Simulation summary

Al3BN2P2 in P3m1 by SevenNet-l3i5 (machine-learned potential) (remark: without LO-TO splitting) → highest zone-center phonon frequency 988 cm⁻¹
tetragonal perovskite barium titanium oxide by r²SCAN+D3(BJ)-ATM (remark: without LO-TO splitting) → highest zone-center phonon frequency 543 cm⁻¹ [expt.: highest zone-centre phonon 519 cm⁻¹ (polycrystal, Raman)]
FeRh2Al3 in P4/mmm by PBEsol (remark: without LO-TO splitting) → highest zone-center phonon frequency 396 cm⁻¹
CdSb2 in P-3m1 by PET-MAD-S 1.6 (machine-learned potential) (remark: without LO-TO splitting) → highest zone-center phonon frequency 144 cm⁻¹
AgHg8 in I4/mmm by PET-OMAD-S (machine-learned potential) (remark: doubtful: it relaxed to a cell whose proportions differ from the given one's by over 8%; without LO-TO splitting) → highest zone-center phonon frequency 86 cm⁻¹
Al10N8AsP in C222 by PET-MAD-S 1.6 (machine-learned potential) (remark: without LO-TO splitting) → highest zone-center phonon frequency 772 cm⁻¹
AlB2NSb2 in P3m1 by LDA (remark: without LO-TO splitting) → highest zone-center phonon frequency 843 cm⁻¹
Al2PoTe2 in Imm2 by PBEsol (remark: without LO-TO splitting) → highest zone-center phonon frequency 328 cm⁻¹
AlW2VC2 in P63/mmc by PET-OMat-S (machine-learned potential) (remark: without LO-TO splitting) → highest zone-center phonon frequency 708 cm⁻¹
C10H20N6NiO8S2 in P-1 by MACE-MPA-0+D3(BJ) (machine-learned potential) (remark: without LO-TO splitting) → highest zone-center phonon frequency 3299 cm⁻¹
Pt3AuY2 in P4mm by PBEsol (remark: without LO-TO splitting) → highest zone-center phonon frequency 179 cm⁻¹
C12H4N2Te2 in P-1 by rVV10 (remark: without LO-TO splitting) → highest zone-center phonon frequency 3170 cm⁻¹